Calculations on V2CGe MAX phase (at p = 3 GPa) with r²SCAN yield an average volume per atom of 11.6 Å3/atom.

With rev-vdW-DF2, we obtain for orthorhombic Zr2As2TeSe in Imm2 an average volume per atom of 22.2 Å3/atom.

With BKS (force field), we obtain for tetragonal SiO2 in I-42d (remark: doubtful) an average volume per atom of 16.9 Å3/atom. As measured, SiO2 (P3221) has a volume of 12.56 Å³/atom (diffraction).

With B3LYP, we obtain for MgY2F8 in C2/m an average volume per atom of 13.3 Å3/atom.

With SOGGA, we obtain for CuAu-I-type PdMn an average volume per atom of 13.8 Å3/atom. In the lab, it shows a volume of 14.84 Å³/atom (diffraction).

Calculations on tetragonal Al3Ga2P5 in I-4m2 (at p = 3 GPa) with HISS yield an average volume per atom of 19.6 Å3/atom.

With HSE06, we obtain for cubic SnHf3 in Pm-3n an average volume per atom of 21.8 Å3/atom.

Calculations on monoclinic SnPb3Ba2S6 in C2 with HSE06 yield an average volume per atom of 28.8 Å3/atom.

With LC-ωPBE, we obtain for BaAu2SnTe4 in I222 an average volume per atom of 35.1 Å3/atom.

With r²SCAN, we obtain for tetragonal AgIrCu2 in P4/mmm an average volume per atom of 13.5 Å3/atom.

Calculations on tetragonal NiTi2 in I4/mmm (-1.2% isotropic strain within the (001) plane) with PET-OMAD-S (machine-learned potential) yield an average volume per atom of 14.0 Å3/atom. Measurements on unstrained NiTi2 (Fd-3m) find a volume of 15.11 Å³/atom (diffraction).

With r2SCAN+SOC, we obtain for monoclinic SnSr2SiGe in Pm an average volume per atom of 27.7 Å3/atom.